Simulation summary

| compound | space group | experiment | method | a [Å] | lattice constant b [Å] | cell parameter along the c axis [Å] |
|---|---|---|---|---|---|---|
| orthorhombic mercuric sulfate | Pmn21 | a = 6.581, b = 4.785, c = 4.821 Å (diffraction, on the paper's own axes) | SCAN | 6.590 | 4.805 | 4.849 |